DFT results

In₂GaPSb₂ (space group I4̄m2), uniaxial strain ∥ [001]: +1% by DFT (PBEsol) (remark: without LO-TO splitting) -> highest Γ-point phonon frequency 284 1/cm
Ga₂Al₂AsSb₃ (space group R3m), uniaxial strain ∥ [0001]: -1.5% by DFT (PBEsol) (remark: without LO-TO splitting) -> highest Γ-point phonon frequency 335 1/cm
rhombohedral SbI3 (space group R-3) by PBE+D3(BJ) (remark: without LO-TO splitting) -> highest Γ-point phonon frequency 165 1/cm [lab value: highest zone-centre phonon 177 cm⁻¹ (powder, Au mode, dispersed in Nujol, infrared absorption)]
sinoite (Si₂N₂O), uniaxial strain ∥ [100]: +2% by PET-MAD-S 1.6+D3(BJ) (machine-learned potential) (remark: without LO-TO splitting) -> highest Γ-point phonon frequency 1032 1/cm
half-Heusler TiPtGe (space group F-43m), +1% biaxial strain in the (111) plane, other dimensions held by DFT (PBEsol) (remark: without LO-TO splitting) -> highest Γ-point phonon frequency 240 1/cm
hafnium selenide (HfSe₂), nanosheet, uniaxial strain of +1.6% in the sheet plane, transverse to the shortest primitive vector by DFT (PBE) (remark: without LO-TO splitting) -> highest Γ-point phonon frequency 219 1/cm
Li-Ca-Ag-Al compound LiCaAgAl (space group F4̄3m), under 10 GPa pressure by DFT (PBEsol) (remark: without LO-TO splitting) -> highest Γ-point phonon frequency 365 1/cm
Rh-Al compound RhAl₃ (space group Pm3̄m) by MACE-MPA-0 (machine-learned potential) (remark: without LO-TO splitting) -> highest Γ-point phonon frequency 339 1/cm
cubic CaZrO₃ by rigid-ion Morse (force field) (remark: without LO-TO splitting) -> highest Γ-point phonon frequency 926 1/cm
MnO (space group P42/mmc) by DFT (LDA) (remark: not the ground state; without LO-TO splitting) -> highest Γ-point phonon frequency 645 1/cm [lab value: MnO (Fm-3m): highest zone-centre phonon 267 cm⁻¹ (295 K, infrared reflectivity)]
4H-Ge (space group P6₃/mmc), +2% (0001) biaxial strain, out-of-plane dimension fixed by PET-OMAD-S (machine-learned potential) (remark: without LO-TO splitting) -> highest Γ-point phonon frequency 272 1/cm [lab value: unstrained Ge (Fd-3m): highest zone-centre phonon 301 cm⁻¹ (Raman spectroscopy)]
zirconium tin titanium oxide (ZrSn₂TiO₈) (space group I4̄) by rigid-ion Morse (force field) (remark: without LO-TO splitting) -> highest Γ-point phonon frequency 832 1/cm
Sc2SeTe2 (space group R-3m) by DFT (LDA) (remark: without LO-TO splitting) -> highest Γ-point phonon frequency 250 1/cm
SbGa5As6 (space group P31m) by PET-MAD-S 1.6 (machine-learned potential) (remark: without LO-TO splitting) -> highest Γ-point phonon frequency 253 1/cm
Lu4HfO4Se4 (space group C2/m) by MACE-MPA-0 (machine-learned potential) (remark: without LO-TO splitting) -> highest Γ-point phonon frequency 592 1/cm
lutetium yttrium oxide (LuYO₃) (space group P3m1) by MACE-MPA-0+D3(BJ) (machine-learned potential) (remark: without LO-TO splitting) -> highest Γ-point phonon frequency 504 1/cm